According to HSE, P on the O site (P_O) in alpha-tellurium(IV) oxide (1 in 16) has a computed widest band gap in the vicinity of the Fermi level of 1.061 eV, a computed occupied-unoccupied gap of 0.953 eV, a total spin moment ms of the cell of 1 μ_B and a maximum spin magnetic moment on a single atom of 0.345 μ_B. Experimentally, undoped TeO2 (P41212) has a band gap of 3.58 eV (powder, 295 K, diffuse reflectance).
According to r²SCAN, Cl substituting for O (2-fold site) in Al2H3P3O9 (P63/m) (1 in 18) has a computed widest band gap in the vicinity of the Fermi level of 2.456 eV and a computed occupied-unoccupied gap of 1.812 eV.
According to HSE06@PBE, M'-yttrium orthotantalate (P2/c) has a computed widest band gap in the vicinity of the Fermi level of 5.960 eV and a computed occupied-unoccupied gap of 5.960 eV. When YTaO4 (P2/c) is measured, the optical gap is 5.1 eV (at an unstated temperature, from absorption and luminescence, on a powder).
At the GGA-PBEsol level, neutral antisite W on the Bi sublattice (W_Bi) (site 2 of 2) in WZrBi2O8 (C2) (24-atom cell) (remark: doubtful: the moment doesn't fit the electron count, so bands are partly filled on this k-mesh) shows a computed widest band gap in the vicinity of the Fermi level of 1.836 eV and a computed occupied-unoccupied gap of 0.000 eV.
According to PBE+D3(BJ), WMo3S8 (P-6m2) has a computed widest band gap in the vicinity of the Fermi level of 0.780 eV and a computed occupied-unoccupied gap of 0.780 eV.
At the HSE03 level, S on the I site (S_I) in ScBaO2I (C2/c) (1 in 6) shows a computed widest band gap in the vicinity of the Fermi level of 2.324 eV, a computed occupied-unoccupied gap of 1.272 eV, a total spin moment ms of the cell of 1 μ_B and a maximum spin magnetic moment on a single atom of 0.790 μ_B.
According to PBE+D3(BJ), Sb on the Hf site (Sb_Hf) in SnHfS4 (P-3m1) (11.1% Sb) has a computed widest band gap in the vicinity of the Fermi level of 0.569 eV and a computed occupied-unoccupied gap of 0.000 eV.
According to GGA-PBE, neutral antisite Sb on the Al sublattice (Sb_Al) in In3AlSbAs3 (R3m) (32-atom cell) has a computed widest band gap in the vicinity of the Fermi level of 0.217 eV and a computed occupied-unoccupied gap of 0.217 eV.
According to r²SCAN, W4Se5Te3 (P1) has a computed widest band gap in the vicinity of the Fermi level of 1.018 eV and a computed occupied-unoccupied gap of 1.018 eV.
At the HSE06@PBE level, Ca substituting for Sr in cotunnite-type SrH2 (Pnma) (1 in 8) shows a computed widest band gap in the vicinity of the Fermi level of 4.172 eV and a computed occupied-unoccupied gap of 4.172 eV.
At the GGA-PBEsol level, hafnium zirconate (Pc) shows a computed widest band gap in the vicinity of the Fermi level of 3.738 eV and a computed occupied-unoccupied gap of 3.738 eV.
At the GGA-PBE level, elemental selenium (P3121) (under -1% of biaxial strain in the (0001) plane) shows a computed widest band gap in the vicinity of the Fermi level of 0.329 eV and a computed occupied-unoccupied gap of 0.329 eV. Measurements on unstrained Se (hexagonal selenium, P3121) find a band gap of 1.8 eV (quoted experimental value).
At the PW91 level, a neutral Si vacancy (site 2 of 2) in SnGe2Si3N8 (C2) (28-atom cell) shows a computed widest band gap in the vicinity of the Fermi level of 1.432 eV and a computed occupied-unoccupied gap of 0.000 eV.
At the HSEsol level, neutral antisite Hf on the Zr sublattice (Hf_Zr) in Zr2TiHfO8 (I-42m) (48-atom cell) shows a computed widest band gap in the vicinity of the Fermi level of 5.062 eV and a computed occupied-unoccupied gap of 5.062 eV.
According to HSE06@PBE, a neutral Ge interstitial in Ge3Si3N8 (P-6) (28-atom cell) has a computed widest band gap in the vicinity of the Fermi level of 3.235 eV and a computed occupied-unoccupied gap of 0.480 eV.
At the HSE06@PBE level, beta-indium(II) selenide (P63/mmc) (under -4.5% of biaxial strain in the (0001) plane) shows a computed widest band gap in the vicinity of the Fermi level of 1.817 eV and a computed occupied-unoccupied gap of 1.817 eV. As measured, unstrained InSe (P63/mmc) has a band gap of 1.28 eV.
At the HSE level, a neutral Se monovacancy (V_Se) (site 2 of 4) in Sn4ZrHfS8Se4 (P1) (36-atom cell) (remark: doubtful: the moment doesn't fit the electron count, so bands are partly filled on this k-mesh) shows a computed widest band gap in the vicinity of the Fermi level of 0.361 eV, a computed occupied-unoccupied gap of 0.000 eV, a total spin moment ms of the cell of 0.994 μ_B and a maximum spin magnetic moment on a single atom of 0.143 μ_B.
At the HSE level, MoWTe4 (P-6m2) shows a computed widest band gap in the vicinity of the Fermi level of 1.208 eV and a computed occupied-unoccupied gap of 1.208 eV.
At the GFN1-xTB (tight binding) level, N on the C site (N_C) in carborundum (Imm2) (under -3% of biaxial strain in the (110) plane, 12.5% N) shows a computed widest band gap in the vicinity of the Fermi level of 1.086 eV and a computed occupied-unoccupied gap of 0.000 eV. In experiments on undoped SiC (4H, P63mc), the band gap is 3.26 eV (indirect).
According to DFT-LDA, ZnCdSeTe (Pmm2) has a computed widest band gap in the vicinity of the Fermi level of 0.483 eV and a computed occupied-unoccupied gap of 0.483 eV.
At the PBE+D3(BJ) level, Sn on the Ga site (Sn_Ga) (site 2 of 2) in Al3Ga2InP6 (Cm) (1 in 6) shows a computed widest band gap in the vicinity of the Fermi level of 1.280 eV and a computed occupied-unoccupied gap of 0.000 eV.
At the HSE level, a neutral Te monovacancy (V_Te) in HgCdSeTe (P3m1) (36-atom cell) shows a computed widest band gap in the vicinity of the Fermi level of 1.354 eV and a computed occupied-unoccupied gap of 1.354 eV.
At the r²SCANh level, As on the S site (As_S) in GaIn3Se3S (P3m1) (under -3% of biaxial strain in the (0001) plane (on the ordered crystal's own axes), 1 in 4) shows a computed widest band gap in the vicinity of the Fermi level of 1.304 eV and a computed occupied-unoccupied gap of 0.000 eV.
At the r²SCAN level, a neutral Zn vacancy in MgZnSe2 (R-3m) (28-atom cell) shows a computed widest band gap in the vicinity of the Fermi level of 1.262 eV and a computed occupied-unoccupied gap of 0.000 eV.
According to PBE+D3(BJ), Mo4S3Se4Te (Pm) has a computed widest band gap in the vicinity of the Fermi level of 0.536 eV and a computed occupied-unoccupied gap of 0.536 eV.
At the HSE level, a neutral Si-on-Ge antisite in GeSi2N4 (P21/m) (28-atom cell) shows a computed widest band gap in the vicinity of the Fermi level of 5.330 eV and a computed occupied-unoccupied gap of 5.330 eV.
According to vdW-DF-cx, Cs substituting for Ba in BaSrO2 (P4/mmm) (1 in 8) has a computed widest band gap in the vicinity of the Fermi level of 2.245 eV and a computed occupied-unoccupied gap of 0.000 eV.
According to HSE06+D3(BJ), Sb substituting for Te in MgZnTe2 (P-4m2) (6.25% Sb) has a computed widest band gap in the vicinity of the Fermi level of 1.394 eV, a computed occupied-unoccupied gap of 0.660 eV, a total spin moment ms of the cell of 1 μ_B and a maximum spin magnetic moment on a single atom of 0.276 μ_B.
At the r²SCAN level, a neutral Zn monovacancy (V_Zn) (site 1 of 2) in Zn2BeS3 (P3m1) (24-atom cell) shows a computed widest band gap in the vicinity of the Fermi level of 3.452 eV and a computed occupied-unoccupied gap of 0.000 eV.
At the GGA-PBEsol level, a neutral Ti monovacancy (V_Ti) in hafnium titanate (I-4m2) (30-atom cell) shows a computed widest band gap in the vicinity of the Fermi level of 1.715 eV and a computed occupied-unoccupied gap of 1.128 eV. When HfTiO4 (orthorhombic, Pbcn) is measured, the optical gap is 3.42 eV (nanostructure, nanocrystalline sputtered film, allowed indirect transition, optical transmission).
At the HSE level, MnKCsH6 (F-43m) shows a computed widest band gap in the vicinity of the Fermi level of 4.169 eV, a computed occupied-unoccupied gap of 4.169 eV and a maximum spin magnetic moment on a single atom of 3.252 μ_B.
At the r²SCAN level, C substituting for N in GaN (Cmc21) (under +1.2% of biaxial strain in the (11-20) plane, 25% C) shows a computed widest band gap in the vicinity of the Fermi level of 1.401 eV and a computed occupied-unoccupied gap of 0.000 eV. When undoped GaN (phase not stated) is measured, the band gap is 3.4 eV (direct, approximate).